DFT-LDA run on NaLaO₂(001) (space group I4₁/amd), 14.2 Å thin film finished: E_vac − E_CBM = 1.38 eV
DFT-LDA run on CrCo3O8 (space group R-3m), sheet, 1 layer finished: electronic DOS in a window of about ±0.2 eV centered on the Fermi energy = 0.831 states/eV per atom, highest spin moment of any atom = 1.169 Bohr magnetons
DFT (PBE) run on ZnO(101̄0), 11.4 Å thin film finished: surface energy per unit area = 0.86 J m-2
DFT (PBE) run on InGaZnO₄ (space group R3m), substitutional P on the O site (next to 1 Ga and 3 In), 1/16 substitution finished: highest spin moment of any atom = 0.269 Bohr magnetons
DFT (PBE) run on Ca₄Ti₂SiGeO₁₂ (space group I4/mmm) (remark: doubtful: it includes the strain energy of another functional's geometry) finished: E_form = -2.75 eV/atom
PET-MAD-S 1.6 (machine-learned potential) run on ordered In₀.₈Ga₀.₂P (space group Imm2) (remark: without LO-TO splitting) finished: highest-frequency Γ mode without LO–TO splitting = 352 1/cm
DFT (PBEsol) run on Cs₂PtC₂ (space group P3̄m1), neutral Cs vacancy, 30-atom supercell, elemental reference states finished: E_f = 1.79 eV
DFT (PBEsol) run on NaLiAsPN₄(100) (space group I4̄), 4.9 Å thin film finished: calculated bandgap energy = 2.43 eV
PBEsol+D3(BJ) run on β-Ge₃N₄ (space group P6₃/m), neutral N vacancy (site 1 of 2), 28-site supercell (remark: doubtful) finished: total magnetization of the cell = 0.454 Bohr magnetons, highest spin moment of any atom = 0.029 Bohr magnetons
DFT (PBE) run on Ga₂Al₂As₃P (space group Fmm2) finished: average distance between P and its 4 nearest neighbours = 2.402 Å
revPBE run on SrPbZrTiO6 (space group I-4), (100) surface, 8.6 Å film finished: E_vac − E_CBM = 2.96 eV
DFT-LDA run on rutile VO₂ (space group P4₂/mnm), substitutional N on the O site, 1/16 substitution finished: lattice parameter along the a axis = 4.530 Å, c lattice constant = 2.738 Å, average of the 3 shortest interatomic distances from the doping site = 1.839 Å, relative change in mean atomic volume = 0.371 %
r2SCAN meta-GGA run on SrScSi4 (space group I-4m2), (100) surface, 6.3 Å film finished: mean nearest-neighbour distance = 2.529 Å, z_max − z_min of the slab's atomic positions = 4.460 Å, minimum distance between any two atoms = 2.246 Å
DFT (PBEsol) run on TaRuCoAl (space group P4mm) finished: electronic DOS in a window of about ±0.4 eV centered on the Fermi energy = 0.603 states/eV per atom
r2SCAN meta-GGA run on MoRu₂Co (space group P4/mmm), substitutional Ti on the Mo site, doped with 25% titanium finished: electronic DOS in a window of about ±0.4 eV centered on the Fermi energy = 0.911 states/eV per atom
DFT (PBEsol) run on Mg₂AgAu (space group Fm3̄m) finished: electronic DOS in a window of about ±0.4 eV centered on the Fermi energy = 0.273 states/eV per atom, modulus of rigidity (Hill average) = 32.97 GPa, VRH Young's modulus = 87.52 GPa, orientationally averaged unscreened plasma frequency = 8.218 eV, orientationally averaged ρλ figure of merit = 9.487 10⁻¹⁶ Ω m², formation energy referenced to the Pm3̄m phases of MgAg and MgAu = -18.91 meV/atom
HSE06@PBE run on ordered GaP₀.₈As₀.₂(100) (space group Imm2), 7.9 Å thin film finished: calculated bandgap energy = 1.91 eV; vs experiment: bulk GaP0.8As0.2 (alloy, F-43m): band gap 2.2 eV (300 K)
DFT (PBEsol) run on Pt₃PdGe₂Si₂ (space group Pm), substitutional As on the Si site (next to 1 Pd and 5 Pt), doped with 12.5% arsenic finished: electronic DOS in a window of about ±0.4 eV centered on the Fermi energy = 0.291 states/eV per atom
SevenNet-0+D3(BJ) (machine-learned potential) run on TiSiO₄(001) (space group P2/c), 6.7 Å thin film finished: surface energy per unit area = 1.44 J m-2
r2SCAN meta-GGA run on PbBi (space group P4/mmm), (110) surface, 5.0 Å film finished: vacuum work function = 3.59 eV
PET-OMat-S (machine-learned potential) run on HfTaNbC₃ (space group I4mm) finished: modulus of rigidity (Hill average) = 178.4 GPa, VRH Young's modulus = 440.1 GPa, elastic modulus C11 = 505.7 GPa, elastic modulus C12 = 200.7 GPa, elastic modulus C13 = 119.6 GPa, elastic modulus C33 = 584.0 GPa
MACE-MPA-0 (machine-learned potential) run on theta-Al₂O₃, neutral O vacancy (site 3 of 3), supercell size: 30 atoms, chemical potential limit: O-rich finished: E_f = 7.46 eV
DFT (PBEsol) run on BaB₂S₄ (space group Cc), neutral B vacancy (3-fold site), 28-site supercell finished: total magnetization of the cell = 1 Bohr magnetons, highest spin moment of any atom = 0.298 Bohr magnetons
r2SCAN meta-GGA run on TiVCo2Si2 (space group Pmn21) (remark: doubtful: it includes the strain energy of another functional's geometry) finished: E_form = -0.65 eV/atom
DFT (PBE) run on ScHf₂C₃ (space group P3̄m1), neutral Sc-on-Hf antisite defect, 24-site supercell finished: electronic DOS in a window of about ±0.4 eV centered on the Fermi energy = 0.373 states/eV per atom
PBE+D3(BJ) run on BiSbSe₂Te (space group P2/m) finished: reciprocal of the direction-averaged inverse hole effective mass = 0.126 m₀
PET-MAD-S 1.6 (machine-learned potential) run on MoB4 (space group Immm), Zn substituting for B, 1 in 20 finished: ΔE_sub = 1.99 eV
PET-OMat-S (machine-learned potential) run on Zr2Si (space group I4/mcm), (101) surface, 4.1 Å film finished: surface energy per unit area = 1.86 J m-2
r2SCAN meta-GGA run on NbSSe (space group P3m1), neutral S vacancy (site 2 of 4), 36-atom supercell, elemental reference states (remark: doubtful: it includes the strain energy of another functional's geometry) finished: E_f = 2.62 eV
PBE+D3(BJ) run on CdCl₂ (space group P4̄m2) finished: V/N = 28.7 Å³/atom; vs experiment: CdCl2 (R-3m): volume 24.94 Å³/atom (diffraction)
rev-vdW-DF2 run on ordered WSe₁.₇₅Te₀.₂₅ (space group P3m1), substitutional P on the Se site (site 7 of 7), 1/21 substitution finished: calculated energy gap between occupied and unoccupied states = 0.000 eV
DFT (PBE) run on CuAu-ordered GaAs₀.₅P₀.₅ finished: modulus of rigidity (Hill average) = 45.64 GPa, VRH Young's modulus = 112.0 GPa, formation energy referenced to the F4̄3m phases of GaAs and GaP = 9.504 meV/atom, Poisson's ratio (Voigt–Reuss–Hill average) = 0.227, isotropic aggregate VP = 5.312 km s⁻¹, vt (polycrystal) = 3.156 km s⁻¹